Simulation summary

formula & symmetry & case & method & remark & result & expt. \\
\hline
Ti$_3$Ru & #71 & - & MACE-MPA-0 (machine-learned potential) & - & formation energy from the elements -0.42 eV per atom & - \\
CsVBr6 & C2/m & - & r2SCAN meta-GGA & - & lattice constant a 10.87 Å; unit-cell parameter b 7.380 Å; lattice parameter c 8.846 Å; density 3.811 g/cm³; mean NN distance 2.599 Å; lattice parameter β (conventional cell) 125.5 deg & - \\
Sr$_2$CaSnO & #123 & - & SCAN & - & cell volume per atom 25.6 A^3/atom & - \\
Mn$_2$B & #140 & -1% equibiaxial strain in (100) & PBEsol+DMFT & - & maximum PM-phase persistent d-shell moment 0.319 μB; maximum instantaneous local moment of a d shell 1.962 μB; quasiparticle mass enhancement 1/Z 1.433 & - \\
Cu$_2$ZnSnSeTe$_3$ & #8 & +1% equibiaxial strain in (001) & r2SCAN meta-GGA & without LO-TO splitting & highest-frequency Γ mode without LO–TO splitting 200 1/cm & - \\
Pd$_6$CuNiZn$_4$ & #139 & - & HSE06 hybrid DFT & doubtful: a missing or small moment may come from starting with too little spin, or none & average DOS within approximately ±0.4 eV of the Fermi level 0.275 states/eV per atom; mixing enthalpy with respect to P4/mmm Pd$_3$CuZn$_2$ and P4/mmm Pd$_3$NiZn$_2$ 61.66 meV per atom & - \\
InAlS$_3$ & #155 & - & PET-OMAD-S (machine-learned potential) & - & lowest Γ-point phonon frequency excluding acoustic modes (imaginary reported as negative) 87.34 1/cm & - \\
ordered Cd$_{0.5}$Zn$_{0.5}$PbAs$_2$ & #82 & keeping the CdZnPb$_2$Sb$_4$ lattice & r2SCAN meta-GGA & - & lowest Γ-point phonon frequency excluding acoustic modes (imaginary reported as negative) 51.02 1/cm & - \\
MoPd$_3$ & #59 & - & DFT-LDA & - & formation energy from the elements -0.12 eV per atom & - \\
DyGeTe$_3$ & #162 & - & HSE06+D3(BJ) & doubtful & average DOS within approximately ±0.2 eV of the Fermi level 0.565 states/eV per atom & - \\
Mg$_6$SO$_3$Se$_2$ & #1 & - & evGW0@r2SCAN & - & calculated lowest direct bandgap 3.903 eV & - \\
BaAg$_2$Sn$_2$ & #139 & +0.75% equibiaxial strain in (100) & DFT (PBEsol) & - & lattice parameter c 11.46 Å; density 7.466 g/cm³; mean NN distance 2.958 Å; minimum first-shell distance around Sn 2.777 Å; distance from tin to the furthest atom in its first coordination sphere 2.887 Å; strain perpendicular to the (100) plane -0.494 % & unstrained BaAg2Sn2 (I4/mmm): a = 4.81, c = 11.35 Å (single crystal, single-crystal X-ray diffraction); unstrained BaAg2Sn2 (ThCr2Si2 type, I4/mmm): density = 7.47 g/cm³ (X-ray density, X-ray diffraction) \\
Cs$_3$Ag$_2$Cl$_2$Br$_3$ & #139 & - & r2SCAN+D4 & - & effective mass of electrons 0.39 m0 & - \\
ordered Mg$_{0.2}$Cd$_{0.8}$S$_{0.4}$Te$_{0.6}$ & #160 & - & DFT-LDA & - & cell volume per atom 29.0 A^3/atom & - \\
GeTe$_3$ & #123 & - & r2SCAN meta-GGA & - & formation energy from the elements 0.10 eV per atom & - \\
MgPb$_3$SeTe$_3$ & #160 & - & HLE17 & - & harmonic average of the effective mass of holes over crystal directions 0.688 m0 & - \\
ordered Cs$_{0.5}$Rb$_{2.5}$AuBr$_2$ & #12 & -1.5% equibiaxial strain in (001) & r2SCAN meta-GGA & - & distance from rubidium to the furthest atom in its first coordination sphere 3.507 Å; strain perpendicular to the (001) plane 1.796 % & - \\
VAs$_4$ & #15 & - & PBEsol+SOC & - & average DOS within approximately ±0.2 eV of the Fermi level 0.487 states/eV per atom & - \\
Ca2HfS4 & I4/mmm & - & DFT (PBEsol) & without LO-TO splitting & highest-frequency Γ mode without LO–TO splitting 415 1/cm & - \\
CaB$_2$HfO$_6$ & #167 & -1.2% equibiaxial strain in (0001) & SevenNet-0 (machine-learned potential) & - & energy relative to the unstrained structure 2.390 meV per atom; average in-plane stress (tensile positive) -2.761 GPa & - \\
BeZn4Se2Te3 & Cm & at 2 GPa & r2SCAN meta-GGA & - & lowest Γ-point phonon frequency excluding acoustic modes (imaginary reported as negative) 47.70 1/cm; average high-frequency dielectric constant 7.167; polarization-averaged long-wavelength refractive index 2.677 & - \\
AlH$_3$ & #71 & - & RPA@r2SCAN & - & formation energy from the elements -0.05 eV per atom & AlH3 (R-3c): formation enthalpy = -11 kJ/mol \\
Rb$_5$CuSbAs & #160 & - & DFT (PBEsol) & doubtful & static dielectric constant κ 15.6 & - \\
Cr6AlGe & Pm-3 & - & r2SCAN+SOC & - & average DOS within approximately ±0.2 eV of the Fermi level 0.725 states/eV per atom & - \\
WGe & P213 & -4.5% uniaxial strain along [111] & DFT (PBEsol) & - & average DOS within approximately ±0.2 eV of the Fermi level 0.615 states/eV per atom; energy relative to the unstrained structure 33.12 meV per atom; stress along the uniaxial loading direction (positive for tension) -15.35 GPa & - \\
NaAgNb$_6$O$_{16}$ & #5 & - & DFT (PBEsol) & - & compression modulus 116 GPa & - \\
TaMo$_3$N$_4$ & #164 & - & N12 & - & cell volume per atom 9.9 A^3/atom & - \\
ordered Mg$_{0.25}$Cd$_{0.75}$Se & #156 & - & DD-r2SCANH & - & calculated lowest direct bandgap 2.409 eV & - \\
Mo$_2$SnPb$_3$ & #42 & - & HSE06 hybrid DFT & - & compression modulus 117 GPa & - \\
beta-GaN & - & - & DD-r2SCANH & - & calculated band gap 3.33 eV & band gap = 3.3 eV (zincblende, 0 K, direct) \\
CaMgLa$_2$ & #25 & - & r2SCAN+SOC & - & formation energy from the elements 0.01 eV per atom & - \\
SrCa$_2$CuN & #123 & - & PET-OMAD-S (machine-learned potential) & - & elastic stiffness constant C$_{44}$ 20.27 GPa; VRH Poisson's ratio 0.255; v$_L$ (polycrystal) 4.833 km s⁻¹; aggregate shear-wave velocity V$_S$ 2.773 km s⁻¹; Debye temperature (elastic) 320.4 K & - \\